Calculated properties

crystal  symmetry  method  volume [Å³/atom]  observed
Hg2PI  R3m  PBE+D3(BJ)  31.9  -
Ta2TiVO8  Cm  DFT-PBEsol  12.7  -
Si3CGe2  I-4m2  DFT (LDA)  16.7  -
Sn3HgSeTe3  Amm2  SevenNet-0 (machine-learned potential)  31.7  -
TiNbO4  Cmmm  DFT-PBE  11.4  -
WMoTe4  Pmn2_1  PBE+D3(BJ)  24.5  -
BiTeI  P3m1  r2SCAN+rVV10  38.6  -
tetragonal SZO  -  MACE-MPA-0+D3(BJ) (machine-learned potential)  14.2  SrZrO3 (Pnma): volume 13.79 Å³/atom (diffraction)
bcc iron  -  CHGNet 0.3.0 (machine-learned potential)  11.5  volume 11.78 Å³/atom (298 K, diffraction)
Cd2ZnSTe2  Cm  PET-OMAD-S (machine-learned potential)  28.6  -
In2AlAsSb2  P3m1  DFT-PBE  31.8  -
ceria (CeO2)  Fm-3m  PBE+D3(BJ)  13.5  volume 13.18 Å³/atom (298 K, diffraction)
Hf2TiGeO8  P1  DFT-PBE  10.9  -
Fe3Ni5  Amm2  EAM (force field)  11.2  -
GeSiO4  P2_1  SevenNet-0 (machine-learned potential)  15.5  -
dinickel germanide  Pnma  DFT-PBE  12.0  -
PtCu2  I4/mmm  DFT-PBEsol  12.7  -
iron palladium  P6_3/mmc  MACE-MPA-0 (machine-learned potential)  14.1  -
Nb3Te4  P6_3/m  DFT-PBEsol  25.3  volume 25.69 Å³/atom (diffraction)
ZnCd2Hg3S3Te3  Cm  DFT (LDA)  27.9  -
defect chalcopyrite ZnGa2Se4  I-4  DFT-PBE  25.0  -
Al3InAsSb3  R3m  PET-OMat-S (machine-learned potential)  29.9  -
Al3InN4  P3m1  DFT-PBE  11.9  -
Pd6Si2Ge  P-6  AM05  14.1  -
MgGeCS  Pmm2  DFT (r2SCAN)  16.7  -
LaYCl6  P-6  PET-OMat-S+D3(BJ) (machine-learned potential)  24.6  -
ZrTiPt2Si2  Pmn21  PET-OMat-S (machine-learned potential)  15.8  -
Ti8CN3  C222  MACE-MPA-0 (machine-learned potential)  13.0  -
Hf3ZrCN3  R3m  DFT-PBE  12.1  -
Zr2PtZn  P4mm  MACE-MPA-0 (machine-learned potential)  18.7  -
LiAlH4  P-43m  DFT-PBEsol  10.7  LiAlH4 (P21/c): volume 11.47 Å³/atom (diffraction)
rocksalt tin arsenide  Fm-3m  DFT (r2SCAN)  23.8  -